- La2RhIn8 (P4/mmm): r2SCAN meta-GGA ρa(300 K) 17 μΩ cm, c-axis resistivity at 300 K 41 μΩ cm
- rhombohedral Gd2CCl (R-3m): DFT (PBEsol) ρa(300 K) 24 μΩ cm, c-axis resistivity at 300 K 58 μΩ cm
- CoGa3 (P42/mnm): r2SCAN meta-GGA ρa(300 K) 71 μΩ cm, c-axis resistivity at 300 K 70 μΩ cm
- Lu5In3O (I4/mcm): r2SCAN meta-GGA ρa(300 K) 61 μΩ cm, c-axis resistivity at 300 K 45 μΩ cm
- tetragonal Pt2Si (I4/mmm): PBEsol + SOC ρa(300 K) 5.7 μΩ cm, c-axis resistivity at 300 K 4.7 μΩ cm [expt.: Pt2Si (I4/mmm): resistivity 35.2 μΩ cm (film, 295 K, four-point probe)]
- Ta2FeB2 (P4/mbm): DFT (PBEsol) ρa(300 K) 34 μΩ cm, c-axis resistivity at 300 K 35 μΩ cm
- CaGaN (P4/nmm): r2SCAN meta-GGA ρa(300 K) 9.9 μΩ cm, c-axis resistivity at 300 K 88 μΩ cm
- tetragonal PtZn3 (I4/mmm): r2SCAN meta-GGA ρa(300 K) 8.5 μΩ cm, c-axis resistivity at 300 K 16 μΩ cm
- tetragonal LaRu2Ge2 (I4/mmm): r2SCAN meta-GGA ρa(300 K) 31 μΩ cm, c-axis resistivity at 300 K 11 μΩ cm
- tetragonal SrPd2SnSi (P4/nmm): PBEsol + SOC ρa(300 K) 23 μΩ cm, c-axis resistivity at 300 K 78 μΩ cm
- Ni3P (Cmcm): r2SCAN meta-GGA ρa(300 K) 13 μΩ cm, ρ (I ∥ b) at 300 K 7.5 μΩ cm, c-axis resistivity at 300 K 18 μΩ cm [expt.: Ni3P (I-4): resistivity 48.5 μΩ cm (293 K)]
- tetragonal BaPtSi3 (I4mm): r2SCAN meta-GGA ρa(300 K) 22 μΩ cm, c-axis resistivity at 300 K 39 μΩ cm